In2GaAs3 (space group Imm2); PBEsol; volume: 26.3 Å3/atom
rock-salt zirconium monoarsenide; LDA; calculated E_gap: 0.00 eV [observed: ZrAs (P63/mmc): band gap = 0 eV (metallic, no gap)]
Mn2CoAu (space group P4/mmm); PBE (remark: not the ground state); magnetic moment per atom: 2.23 μB/atom
Al3BN4 (space group Cmc21); PBE+D3(BJ); harmonic mean of the directional hole effective masses: 0.694 m0
γ-nickel; r2SCAN; magnetic moment per atom: 0.76 μB/atom [observed: saturation moment per atom = 0.6 μB (bulk value)]
Zn3AsBi (space group Cmme); PBE; theoretical density: 6.551 g/cc; average nearest-neighbor distance: 2.623 Å; unit-cell parameter a: 7.819 Å; unit-cell edge length b: 9.262 Å; lattice parameter c: 6.720 Å; mean distance d_avg of the 2 nearest atoms from the Zn site: 2.561 Å
gold(I) chloride (space group I4/mmm); optB88-vdW; ΔE_f: -0.05 eV/atom [observed: AuCl (I41/amd): formation enthalpy = -35 kJ/mol (298 K, thermochemical tables)]
titanium ditelluride, 2D sheet; PBEsol; average DOS within approximately ±0.2 eV of the Fermi level: 0.491 states/eV per atom; average in-plane Young's modulus Y_2D: 40.58 N/m
ScGaZnO4 (space group R3m), -4.5% uniaxial strain along [11-20], other dimensions held; PBE; m_e*: 0.34 m0
PtCo3Ge2Si2 (space group Pm), +2% uniaxial strain along [001]; PBEsol; volume: 13.0 Å3/atom
GeSi2O6 (space group C2), (001) biaxial strain, ε = +1%; rigid-ion Morse (force field); volume: 14.0 Å3/atom
Ga2MnLa (space group P4/mmm), (001) biaxial strain, ε = +2.4%; MACE-MPA-0 (machine-learned potential); volume: 20.7 Å3/atom
HfCsBr3 (space group P63/mmc); SevenNet-l3i5 (machine-learned potential); ΔE_f: -1.43 eV/atom
Zn3MgO4 (space group Amm2), -3% uniaxial deformation along [010]; WC; volume: 12.2 Å3/atom
Ti7ZrN8 (space group P2/m), under uniaxial strain of +3.6% in the [001] direction, other dimensions fixed; GFN1-xTB (tight binding); ΔE vs. the undeformed cell: 14.88 meV per atom; axial stress under uniaxial loading (tensile positive): 12.23 GPa
Ga2Al3P4As (space group R3m); LDA; harmonic mean of the directional hole effective masses: 0.229 m0
ZrSnSe4 (space group Imma); PBEsol (remark: without LO-TO splitting); highest-frequency Γ mode without LO–TO splitting: 245 cm-1
W2SiGe (space group Pmmm); r2SCAN; theoretical density: 13.02 g/cc; average nearest-neighbor distance: 2.573 Å; unit-cell parameter a: 3.252 Å; unit-cell edge length b: 3.989 Å; lattice parameter c: 4.606 Å; mean distance d_avg of the 12 nearest atoms from the W site: 2.813 Å
Ga2AlN3 (space group Imm2), +2% uniaxial strain along [010]; r2SCAN; volume: 11.2 Å3/atom
CaSnO2 (space group P4mm); PBE+D3(BJ) (remark: doubtful: the cell is unstable against strain in DFT); elastic stiffness constant C11: 72.27 GPa; elastic stiffness constant C12: 80.91 GPa; elastic stiffness constant C13: 25.43 GPa; elastic stiffness constant C33: 24.08 GPa; elastic stiffness constant C44: 8.65 GPa
Li3Ag2CrF8 (space group R-3m); PBE+U; magnetic moment per atom: 0.21 μB/atom
manganese(III) sulfide (space group R-3c); PBEsol; volume: 14.5 Å3/atom
LaZnPO (space group P4/nmm), -0.5% biaxial strain in the (100) plane; PBE; volume: 18.2 Å3/atom
SnPb4Se5 (space group I4/mmm), (001) biaxial strain, ε = +1%; GFN1-xTB (tight binding); volume: 25.7 Å3/atom